{"compound": "F3Ga8O12Rh", "space_group": "P-3, trigonal", "method": "r²SCAN+rVV10", "density [g/cm³]": 6.19, "energy above competing phases [meV/atom]": 41, "cohesive energy [eV/atom]": 4.86}
{"compound": "C8GeSi7", "space_group": "P3m1, trigonal", "method": "DFT-r2SCAN", "energy of formation [eV/atom]": -0.21}
{"compound": "double perovskite InO6Sr2Ta", "lab value": "band gap 3.84 eV (powder, diffuse reflectance)", "method": "DFT-HSE06", "computed least direct gap [eV]": 6.02, "density [g/cm³]": 7.04, "energy above competing phases [meV/atom]": -40}
{"compound": "F6GeYb", "space_group": "R-3, rhombohedral", "method": "DFT-r2SCAN", "energy of formation [eV/atom]": -3.21}
{"compound": "KN4Zr3", "space_group": "R-3m, rhombohedral", "method": "DFT-r2SCAN", "energy of formation [eV/atom]": -1.63}
{"compound": "SeTe2", "space_group": "P63mc, hexagonal", "method": "DFT-HSE06", "computed least direct gap [eV]": 0.85}
{"compound": "Ge30MgTcTe32", "space_group": "Cm, monoclinic", "method": "r²SCAN+rVV10", "net moment [μB/atom]": 0.00}
{"compound": "Ga3Ge4Ni4", "space_group": "R-3m, rhombohedral", "method": "DFT-r2SCAN", "density [g/cm³]": 7.66, "energy above competing phases [meV/atom]": 35, "cohesive energy [eV/atom]": 4.12, "states at Fermi level [per eV per atom]": 0.31}
{"compound": "C14 Be2Mo", "space_group": "P63/mmc, hexagonal", "method": "r²SCAN, from the Fermi surface", "mean plasma frequency [eV]": 3.75}
{"compound": "AsMn2", "space_group": "F-43m, cubic", "method": "DFT-r2SCAN", "energy of formation [eV/atom]": -0.25}
{"compound": "Se16Sn6Zr5", "space_group": "Cm, monoclinic", "method": "rev-vdW-DF2", "mean surface energy of the equilibrium shape [J/m²]": 0.33, "share of the equilibrium shape on its main form of face [%]": 54, "flatness of the equilibrium shape": 2.45, "elongation of the equilibrium shape": 1.05, "formation energy of a 5 nm particle [eV per atom]": -0.859}
{"compound": "CsCu3Ge4S12Si3", "space_group": "P-43n, cubic", "method": "DFT-HSE06", "computed least direct gap [eV]": 3.10, "computed band gap with spin-orbit coupling [eV]": 3.08}